Computed values

r2SCAN run on Ba2ZrO3 (barium zirconium oxide) (Immm) finished: formation enthalpy = -2.88 eV/atom
r2SCAN+rVV10 run on Al2RhSe5 (aluminum rhodium selenide) (Pmn21) finished: formation enthalpy = -0.74 eV/atom
r2SCAN+U run on Cu3Al2O6 (copper aluminum oxide) (C2/m) finished: formation enthalpy = -1.87 eV/atom
r2SCAN+rVV10 run on BiInNbTe5 (bismuth indium niobium telluride) (P3) finished: formation enthalpy = -0.38 eV/atom
r2SCAN+rVV10 run on Cr4Sb2P3 (Pm) finished: total magnetic moment per atom = 0.25 μB/atom
HSE06 run on intermetallic Cs3Ag3Bi2 (Cmce) finished: calculated band gap = 1.45 eV
r2SCANh run on BeAgLiSiS4 (Pc) finished: volume = 18.5 Å³/atom
r2SCAN+rVV10 run on Mg2Sc2Se5 (magnesium scandium selenide) (C2/m) finished: formation enthalpy = -1.74 eV/atom
r2SCAN run on B2O3 (Cc) finished: volume = 7.3 Å³/atom [expt.: B2O3 (P3121): volume 9.05 Å³/atom (diffraction)]
r2SCAN run on AuAlWO6 (gold aluminum tungsten oxide) (P222) finished: volume = 11.2 Å³/atom
r2SCAN+rVV10 run on Au2RuSe3 (gold ruthenium selenide) (Pm) finished: volume = 20.8 Å³/atom
r2SCAN run on AlTi3N5 (Pbam) finished: volume = 9.5 Å³/atom
r2SCAN+U run on MnSr3SbF5 (P63mc) finished: calculated density = 4.50 g/cm3, formation energy ΔE_cp relative to the most competing phases = 56 meV per atom
r2SCAN+rVV10 run on CoGeS4 (P-1) finished: volume = 21.0 Å³/atom
r2SCAN+U run on Fe21Al9O40 (iron aluminum oxide) (C2) finished: highest magnetic moment on any atom = 3.97 Bohr magnetons, spontaneous magnetization = 0.34 T, energy by which FM order is favored over the best competing order = -91 meV per magnetic atom
r2SCAN+rVV10 run on V2P3 (vanadium phosphide) (Cmcm) finished: volume = 13.8 Å³/atom
r2SCAN+rVV10 run on Zn2CdTeSe2 (Cc), (101)-oriented surface finished: surface formation energy = 0.47 J m⁻²
r2SCAN+U+rVV10 run on FeGeF7 (C2221) finished: highest magnetic moment on any atom = 4.09 Bohr magnetons, spontaneous magnetization = 0.00 T, energy by which FM order is favored over the best competing order = -45 meV per magnetic atom
r2SCAN run on WMnB (tungsten manganese boride) (Pnma) finished: calculated band gap = 0.00 eV
HSE06 run on Be7Mn2O11 (beryllium manganese oxide) (P21) finished: Young's modulus calculated with HSE06 = 241 GPa, modulus of rigidity from HSE06 = 99 GPa, B (HSE06) = 140 GPa, specific modulus = 64.5 GPa cm³/g
r2SCAN run on Ba2Nb2O5 (barium niobium oxide) (Cmcm) finished: calculated band gap = 0.00 eV
HSE06 run on MgSnP2 (magnesium tin phosphide) (Pca21) finished: calculated minimum direct energy gap = 2.16 eV, calculated band gap with SOC = 2.14 eV
r2SCAN run on Cs3AgO (cesium silver oxide) (Pm-3m), (100)-oriented surface finished: valence band maximum below the vacuum level = 1.38 eV
r2SCAN run on HfNbSi2 (hafnium niobium silicide) (Pmmn) finished: formation enthalpy = -0.71 eV/atom